Simulation summary

Crystal & Space group & Case & experiment & Theory & Result \\
\hline
SnTe2 & Fd-3m & - & - & PET-OMat-S (machine-learned potential) & lowest zone-centre optic mode frequency (negative when imaginary) 42.29 cm^-1 \\
Cu3Au-type Pd3Sn & - & - & - & MACE-MPA-0 (machine-learned potential) & lowest zone-centre optic mode frequency (negative when imaginary) 103.1 cm^-1 \\
ThGeO4 & I41/a & +1.5% biaxial strain in the (001) plane, other dimensions held & unstrained ThGeO4 (I41/amd): refractive index 1.954 (at 589 nm, along c, polarizing microscope) & DFT-r2SCAN & lowest zone-centre optic mode frequency (negative when imaginary) 108.8 cm^-1; average electronic part of the relative permittivity 4.127; mean long-wavelength refractive index 2.031; refractive index difference n_e − n_o -0.011 \\
hexagonal diamond elemental silicon & - & -1% biaxial strain in the (10-10) plane & - & DFT-PBEsol & lowest zone-centre optic mode frequency (negative when imaginary) 86.77 cm^-1 \\
Mo3S4Se2 & #164 & - & - & rVV10 & lowest zone-centre optic mode frequency (negative when imaginary) 19.18 cm^-1 \\
In7PAs3Sb3 & Imm2 & - & - & PET-OMAD-S (machine-learned potential) & lowest zone-centre optic mode frequency (negative when imaginary) 28.57 cm^-1 \\
GaZr & #187 & - & - & DFT-r2SCAN & lowest zone-centre optic mode frequency (negative when imaginary) 97.79 cm^-1 \\
cubic zirconium(III) nitride & - & +2% biaxial strain in the (001) plane & - & DFT (LDA) & lowest zone-centre optic mode frequency (negative when imaginary) 462.2 cm^-1 \\
BaSr2O3 & #164 & -1% uniaxial strain along [0001] & - & RPBE & lowest zone-centre optic mode frequency (negative when imaginary) 66.13 cm^-1 \\
Ga2Ir & #123 & - & - & DFT-PBEsol & lowest zone-centre optic mode frequency (negative when imaginary) 105.1 cm^-1 \\
Pb3HfSn2O9 & #65 & - & - & SevenNet-0 (machine-learned potential) & lowest zone-centre optic mode frequency (negative when imaginary) -133.2 cm^-1 \\
SnGeSi14 & #111 & - & - & GFN1-xTB (tight binding) & lowest zone-centre optic mode frequency (negative when imaginary) 68.38 cm^-1 \\